DFT results

tetragonal CaLa₂Hg₃ (space group P4/mmm); hybrid DFT (HSE06); atomic volume 29 Å^3/atom
B4 ZnO, -2.4% biaxial strain parallel to (101̄0); rigid-ion Morse (force field); atomic volume 11 Å^3/atom [experimental value: unstrained ZnO (P63mc): volume = 11.80 Å³/atom (diffraction)]
rhombohedral Mg₃Al₂O₆ (space group R3m); DFT-PBEsol; birefringence (ne − no) -0.022
AlB4N5 (space group I-4), +3% biaxial strain in the (001) plane; DFT-PBEsol; calculated VBM–CBM gap 3.4 eV
wurtzite ZnS (space group P63mc), -1.6% uniaxial strain along [11-20]; PET-OMAD-S (machine-learned potential); κl,avg (300 K) 41.99 W/m·K; basal-plane (⊥ c) lattice thermal conductivity at room temperature 41.84 W/m·K; c-axis κ_lat at room temperature 42.28 W/m·K; mean κ_lat of the monoisotopic crystal at room temperature 47.95 W/m·K [experimental value: unstrained ZnS (phase not stated): thermal conductivity = 0.27 W/(cm K) (300 K, pulse method); unstrained ZnS (wurtzite, P63mc): thermal conductivity = 27 W/(m K) (in the basal plane); unstrained ZnS (zincblende, F-43m): thermal conductivity = 26.4 W/(m K) (273 K, natural mineral)]
RbKMgH4 (space group I4mm); hybrid DFT (HSE06); calculated VBM–CBM gap 4.4 eV
hexagonal CsMgCl3 (space group P63/mmc); DFT (r2SCAN) (remark: without LO-TO splitting); top zone-centre optical mode 382 1/cm
CaSbO2Cl (space group P21/m); SevenNet-0 (machine-learned potential); atomic volume 20 Å^3/atom
zinc-blende BeS, +1% biaxial strain parallel to (111); MACE-MPA-0 (machine-learned potential); atomic volume 15 Å^3/atom
MAX-phase V₂CGe, under 3 GPa; DFT (LDA); atomic volume 11 Å^3/atom
ZnCd4SeTe4 (space group Imm2); PET-OMat-S (machine-learned potential); GH 15.00 GPa; aggregate Young's modulus Y (VRH) 39.68 GPa; Poisson's ratio (Voigt–Reuss–Hill average) 0.323; longitudinal wave velocity of the polycrystalline aggregate 3.239 km/s; isotropic aggregate VS 1.657 km/s; elastic Debye temperature θD 171.3 K
ScAlN2 (space group P4/mmm), +2.4% biaxial strain in the (001) plane; PET-MAD-S 1.6 (machine-learned potential); E_strained − E_unstrained 14.88 meV atom⁻¹; direction-averaged in-plane stress σip (positive for tension) 9.386 GPa
orthorhombic BaCaPd₂O₆ (space group Amm2); hybrid DFT (HSE06); calculated VBM–CBM gap 2.1 eV
CuInSi2O6 (space group R32); DFT (r2SCAN); density 6.263 g/cm3; mean nearest-neighbour distance 1.859 angstrom; cell length a 4.963 angstrom; c-axis length 12.33 angstrom; mean nearest-neighbour (NN) distance of silicon for a coordination number of 6 1.809 angstrom
CTe2 (space group Pa-3), at 6 GPa; PBEsol+D3(BJ); atomic volume 22 Å^3/atom
bct Si (space group I4/mmm); GW (G0W0@r2SCAN); calculated Eg^dir 1.040 eV [experimental value: Si (Fd-3m): smallest direct gap = 3.4 eV (300 K)]
rhombohedral LaHCl₂ (space group R3m); r2SCAN+D3(BJ) (remark: doubtful); mh* (harmonic average over directions) 2.037 m_0
tetragonal Al₄NAs₂Sb (space group I4̄), fixed Ga₄NAs₂Sb cell; BEEF-vdW; lowest Γ-point phonon frequency excluding acoustic modes (imaginary reported as negative) 107.1 1/cm
Ti2CrN (space group R-3m); optB86b-vdW+SOC; total magnetic moment per atom 0.3 Bohr magnetons per atom
tetragonal NiAg₈ (space group I4/mmm); DFT (r2SCAN) (remark: doubtful: the k-mesh, or the interpolation on it, may be too coarse); cell length a 8.612 angstrom; c-axis length 4.000 angstrom
tetragonal AgIn₃As₂S₂ (space group P4̄m2), under 3 GPa; DFT-PBEsol (remark: without LO-TO splitting); top zone-centre optical mode 299 1/cm
monoclinic SrCa₂PbTe₄ (space group P2/m); DFT (r2SCAN); atomic volume 35 Å^3/atom
orthorhombic Ti₂Ga₃N₅ (space group Imm2), fixed Sc₂Ga₃N₅ cell; PET-MAD-S 1.6 (machine-learned potential); lowest Γ-point phonon frequency excluding acoustic modes (imaginary reported as negative) 130.9 1/cm
monoclinic CdMg₃ZnS₂Te₃ (space group Cm), -2.4% biaxial strain parallel to (001); HISS; calculated VBM–CBM gap 2.4 eV
orthorhombic Pd₂Ni₄AgAuSn₄ (space group Immm); hybrid DFT (HSE06); density of states within about 0.4 eV of the Fermi energy 0.333 states/eV per atom; highest Γ-point phonon frequency of the simulation cell 248.2 1/cm; energy relative to the composition-weighted average of PdNi₂AgSn₂ and PdNi₂AuSn₂ in their Cmmm forms 1.355 meV atom⁻¹
tetragonal Ag₂Cu₂TiS₄ (space group I4̄2m); vdW-DF-C09 (remark: doubtful: it includes the strain energy of another functional's geometry); E_f -0.6 eV/atom
Al3PSb2 (space group I-4m2), +0.5% biaxial strain in the (110) plane; DFT-PBEsol (remark: without LO-TO splitting); top zone-centre optical mode 379 1/cm
tetragonal La₂W₄PbSiGe₂C₂ (space group I4mm); LAK; density of states within about 0.4 eV of the Fermi energy 0.397 states/eV per atom
cubic MnGa₁₂ (space group Im3̄); AM05; density of states within about 0.4 eV of the Fermi energy 0.352 states/eV per atom; near-EF spin polarization 0.71 %; largest single-site spin moment (m_max) 0.488 μB
trigonal PbCdSnSe₃ (space group P3m1); DFT-PBEsol; B0 60 GPa
TiMnAlGa (space group I4/mmm); MACE-MPA-0 (machine-learned potential); isotropic aggregate VS 3.415 km/s; elastic Debye temperature θD 460.8 K
monoclinic SrCa₄CdTe₆ (space group C2/m); DFT-PBEsol (remark: without LO-TO splitting); top zone-centre optical mode 203 1/cm